Simulation summary

HSE06 run on germanium ditelluride in P3̄m1, cell parameters taken from PtTe₂ finished: wavenumber of the lowest-lying optical phonon at the Brillouin zone centre (negative if imaginary) = 123.3 1/cm
HSE06+D3(BJ) run on sulfur dioxide in C2/c (remark: doubtful: it relaxed to a cell whose proportions differ from the given one's by over 8%; without LO-TO splitting) finished: top zone-centre optical mode = 953 1/cm [expt.: SO2 (Aea2): highest zone-centre phonon = 1322 cm⁻¹ (infrared absorption)]
evGW0@r²SCAN run on Ge3N4 in I-43d finished: theoretical bandgap = 3.7 eV
MACE-MPA-0 (machine-learned potential) run on Ge₃Si₄C₇ in R3m finished: elastic stiffness constant C44 = 111.2 GPa, Poisson's ratio (Hill) = 0.215, Vickers hardness H_V from an empirical formula = 20.26 GPa, longitudinal sound velocity v_l (polycrystalline) = 9.228 km s⁻¹, aggregate shear-wave velocity V_S = 5.562 km s⁻¹, Θ_D (elastic) = 815.3 K